Simulation summary

r2SCAN+U predicts that sodium trifluoromanganate [Pna2₁, No. 33] has a mean atomic volume of 12.6 Å³ per atom. In experiments on NaMnF3 (Pnma), the volume is 12.76 Å³/atom (diffraction). r2SCAN+rVV10 predicts that C₃Cl₆ [Cm, No. 8] has a mean atomic volume of 20.9 Å³ per atom. r2SCAN+rVV10 gives Sr2SeS [I41/amd] a mean atomic volume of 28.8 Å³ per atom. r2SCAN+D4 predicts that Ge₅As₄Te₅ [R3m, No. 160] has a mean atomic volume of 25.9 Å³ per atom.